Formula  Space group  System  Functional  Remark  Volume [Å3/atom]  experiment
rhombohedral Ag₂Li₂Ta₃NbO₁₂  R3  (0001) in-plane biaxial strain of +1.6%  PET-OMat-S (machine-learned potential)  -  12  -
orthorhombic HfZr₂VN₄  Pmm2  -1.2% [010] uniaxial strain  PET-OMat-S (machine-learned potential)  -  11  -
In8N7Sb  Cm  -  DFT (r2SCAN)  doubtful: the k-mesh, or the interpolation on it, may be too coarse  17  -
monoclinic BiSeS  C2/m  -  vdW-DF-C09  -  25  -
W3MoSe2Te6  Pm  -3% biaxial strain in the (001) plane  rev-vdW-DF2  -  24  -
orthorhombic ZrMoSi₄  Cmme  -  DFT-PBEsol  -  15  -
trigonal GaAl₂Sb₃  P3m1  -  SevenNet-0+D3(BJ) (machine-learned potential)  -  29  -
LiRhAl2  Fm-3m  -  DFT (r2SCAN)  -  13  volume = 13.35 Å³/atom (diffraction)